When Ge2Sc2Te5 (Cm) is calculated with PET-OMat-S (machine-learned potential), the volume per atom is 30 A^3/atom.
When δ-Ni5Ga3 (+1% strain applied along the [001] axis) is calculated with PET-OMAD-S (machine-learned potential), the E_strain is 0.488 meV atom⁻¹ and the uniaxial stress (tension positive) is 1.403 GPa.
We ran LDA on TiSi (Cmmm) and found that its mean density of states in a window of roughly ±0.2 eV centred on EF is 0.528 states/eV per atom and its ⟨vF⟩ is 4.472 10⁵ m/s.
Measurements on HgSO4 (Pmn21) find a band gap of 4.13 eV (298 K, UV-Vis-NIR transmittance). When HgSO4 (F-43m) is calculated with HSE06, the calculated Eg is 3.4 eV.
When V3Mn3Sn2 (Pm) (at 5 GPa) is calculated with r²SCAN (remark: doubtful), the calculated Eg is 0.0 eV.
We ran LDA on Nb2Mo4IrPt (Pm) (uniaxially strained by +1.6% along [010], zero transverse strain) and found that its mean density of states in a window of roughly ±0.2 eV centred on EF is 1.151 states/eV per atom, its E_strain is 6.238 meV atom⁻¹ and its uniaxial stress (tension positive) is 7.887 GPa.
We ran PBE on BaSi6N8 (Imm2) (biaxial ε∥ = +1%, (100) plane) and found that its electron effective mass m* is 0.98 m0.
When NaAgI2O6 (Pc) is calculated with MACE-MPA-0 (machine-learned potential) (remark: doubtful: it relaxed to a cell whose proportions differ from the given one's by over 8%), the minimum optical phonon frequency ω_min at the Γ point (imaginary modes negative) is 24.97 cm^-1.
Measurements on GaS (P63/mmc) find a band gap of 2.5 eV. We ran HSE06@PBE on β-GaS (P6_3/mmc) and found that its calculated Eg is 2.3 eV.
When FePtNi3 (I4mm) (biaxial ε∥ = +2%, (001) plane) is calculated with PBE, the mean density of states in a window of roughly ±0.2 eV centred on EF is 1.427 states/eV per atom, the degree of spin polarisation around EF is -69.55 %, the maximum site-projected spin moment is 2.787 μB, the E_strain is 6.486 meV atom⁻¹ and the avg. in-plane stress (+ = tension) is 3.848 GPa.
We ran r²SCAN on Ge2Si (Imma) ([001]–[100] shear strain: +2.25%) and found that its electron effective mass m* is 0.22 m0.
We ran PBE on ScYAl2O6 (P4/mmm) (at p = 20 GPa) and found that its volume per atom is 9 A^3/atom.
We ran r²SCAN+rVV10 on ordered Hg0.5Mg0.5Te (P6_3mc) (remark: doubtful: it includes the strain energy of another functional's geometry) and found that its ΔEf is -0.6 eV atom⁻¹.
When Fe2Co4InSi (R-3m) (biaxial ε∥ = +3%, (0001) plane) is calculated with PBE, the lattice strain perpendicular to the (0001) planes is -2.046 %.
We ran PET-OMat-S (machine-learned potential) on Ti2Ni2Cu2Al9 (P3m1) and found that its minimum optical phonon frequency ω_min at the Γ point (imaginary modes negative) is 70.65 cm^-1.
When Li6Hf2S7 (C2/c) is calculated with HSE06@PBE, the calculated lowest direct band-gap energy E_dir is 2.993 eV.